Crystal; Symmetry; Method; Remark; Formation energy per atom [eV atom⁻¹]; lab value
AlMgPd2; Fm-3m, #225; r2SCAN+D3(BJ)-ATM; -; -0.84; -
CaS6Sr; P-4, #81; PET-OMat-S (machine-learned potential); -; -0.95; -
AgClF5SnTl; P1, #1; r2SCAN; -; -2.06; -
NbAuAl; P63/mmc; r2SCAN; -; -0.33; -
Al2Ir; C2/m, #12; PET-OMat-S (machine-learned potential); -; -0.56; -
Zr6AlGa2N3; C2/m; optB86b-vdW; doubtful: it includes the strain energy of another functional's geometry; -1.23; -
Al4AsPSb2; R3m, #160; r2SCAN+D3(BJ); -; -0.37; -
BaAuIn3; I4mm; MS0; -; -0.62; -
Ni2Sb2Sr; P-3m1, #164; MS-B86bl; -; -0.38; -
Sc3Te2Se; P-3m1; r2SCAN; -; -1.45; -
HgPb3SnTe5; R3m, #160; HSE06; doubtful: it includes the strain energy of another functional's geometry; -0.33; -
Mg3Ti2Ru; P4/mmm; optB88-vdW; doubtful: it includes the strain energy of another functional's geometry; -0.14; -
ScPb2TaO6; Amm2; LDA; doubtful: it includes the strain energy of another functional's geometry; -2.74; -
Sc2CuSn; P4/mmm; SevenNet-0 (machine-learned potential); doubtful: it relaxed to a cell whose proportions differ from the given one's by over 8%; -0.47; -
K2S4SnSr; I-42m, #121; SevenNet-0+D3(BJ) (machine-learned potential); -; -1.35; -
Hg3PbSe2Te2; Cm, #8; AM05; doubtful: it includes the strain energy of another functional's geometry; -0.21; -
CdF6Na3; R3, #146; SevenNet-l3i5 (machine-learned potential); -; -2.33; -
I6Rb3Y; R-3, #148; PBEsol+D3(BJ)-ATM; doubtful: it relaxed to a cell whose proportions differ from the given one's by over 8%; -1.80; -
Mo3SSe7W; P3m1, #156; HSE06+D3(BJ); doubtful: it includes the strain energy of another functional's geometry; -0.74; -
N4Nb2TaTi; P3m1, #156; SCAN; doubtful: it includes the strain energy of another functional's geometry; -1.38; -
IrMgTaZn; F-43m, #216; PBEsol; -; -0.30; -
AlMg3; Pm-3m, #221; PET-OMat-S (machine-learned potential); -; 0.02; -
Cs2H6Sn; P-3m1, #164; MACE-MPA-0 (machine-learned potential); -; -0.05; -
TiNiCu; I4mm; LDA; doubtful: it includes the strain energy of another functional's geometry; -0.33; -
vanadium aluminium carbide; R-3m, #166; r2SCAN+SOC; -; -0.52; V2AlC (P63/mmc): formation enthalpy = -188 kJ/mol (give or take 0.037, at 298 K, from a reaction's equilibrium temperature)
YScAg2; P4/mmm; PBEsol; -; -0.32; -
K2LiSb; R3m, #160; HSE06; -; -0.50; -
Fe5Ni; P4/mmm, #123; HSE06; not the ground state; -0.05; -
L12 Pt3Sn; Pm-3m; WC; -; -0.37; formation enthalpy = -200 kJ/mol (give or take 0.022, at 298 K, by direct calorimetry)
Mg2CdZnTe4; P-42m; SevenNet-0 (machine-learned potential); -; -0.69; -
Sr4Ir2Pt2C3N; Fmmm; MACE-MPA-0 (machine-learned potential); -; -0.31; -
S3SeTe3Y4; C2, #5; vdW-DF-cx; -; -1.84; -